Calculated properties

[revTPSS] CoPdSi₄ in P4/mmm: mean density of states in a window of roughly ±0.2 eV centred on E_F = 0.209 states/eV per atom
[DFT-PBE] HgCuAs in P4/nmm, at 1.5 GPa: mean density of states in a window of roughly ±0.2 eV centred on E_F = 0.326 states/eV per atom
[DFT-PBE] Sr3Hf3Al2C2 in P-4m2: mean density of states in a window of roughly ±0.2 eV centred on E_F = 0.389 states/eV per atom
[DFT (LDA)] ReSSe in R3m: mean density of states in a window of roughly ±0.2 eV centred on E_F = 0.651 states/eV per atom, average Fermi velocity = 3.689 10⁵ m/s
[revPBE] Ag in Im-3m (remark: doubtful): mean density of states in a window of roughly ±0.2 eV centred on E_F = 0.285 states/eV per atom
[DFT-PBEsol] orthorhombic platinum monogermanide: mean density of states in a window of roughly ±0.2 eV centred on E_F = 0.245 states/eV per atom
[DFT-PBE] AgRu in P6̄m2: mean density of states in a window of roughly ±0.2 eV centred on E_F = 1.379 states/eV per atom, average Fermi velocity = 3.373 10⁵ m/s, degree of spin polarisation around E_F = 2.37 %, largest on-site spin moment = 0.461 μ_B
[DFT-PBE] Pb₂ZrNbO₆ in Pmm2: mean density of states in a window of roughly ±0.2 eV centred on E_F = 0.285 states/eV per atom
[SCAN] RuIn₂ in Fddd: mean density of states in a window of roughly ±0.2 eV centred on E_F = 0.101 states/eV per atom
[SCAN] LaSe (lanthanum monoselenide) in Fm3̄m, on the lattice of LaS: mean density of states in a window of roughly ±0.2 eV centred on E_F = 0.504 states/eV per atom, average Fermi velocity = 7.978 10⁵ m/s
[DFT (LDA)] AuInO₂ in P4mm: mean density of states in a window of roughly ±0.2 eV centred on E_F = 0.609 states/eV per atom, average Fermi velocity = 2.238 10⁵ m/s
[PW91] alpha-diplatinum silicide: mean density of states in a window of roughly ±0.2 eV centred on E_F = 0.253 states/eV per atom, average Fermi velocity = 10.48 10⁵ m/s, Drude plasma energy ħω_p averaged over directions = 7.039 eV, Drude plasma frequency for light polarized in the basal plane = 5.908 eV, ħω_p,c = 8.879 eV, directionally averaged resistivity–mean free path product = 11.31 10⁻¹⁶ Ω m²
[DFT-PBEsol] Ga (elemental gallium) in Im3̄m: mean density of states in a window of roughly ±0.2 eV centred on E_F = 0.415 states/eV per atom
[DFT-PBEsol] WCrB₈ in C2/m, +2.4% biaxial strain in the (010) plane: mean density of states in a window of roughly ±0.2 eV centred on E_F = 0.106 states/eV per atom, strain-induced change in total energy = 21.82 meV/atom, average in-plane normal stress (+ tensile, − compressive) = 17.80 GPa
[WC] RuNiAgAl₂ in I4mm: mean density of states in a window of roughly ±0.2 eV centred on E_F = 0.502 states/eV per atom
[MS2] B2 nickel monoaluminide in Pm3̄m: mean density of states in a window of roughly ±0.2 eV centred on E_F = 0.411 states/eV per atom, average Fermi velocity = 7.382 10⁵ m/s, G_Hill = 81.86 GPa, Young's modulus (Voigt–Reuss–Hill average) = 213.0 GPa, stiffness matrix element C11 = 229.0 GPa, stiffness matrix element C12 = 153.6 GPa [expt.: shear modulus 76 GPa, Young's modulus 184 GPa (293 K), C11 212 GPa, C12 137 GPa]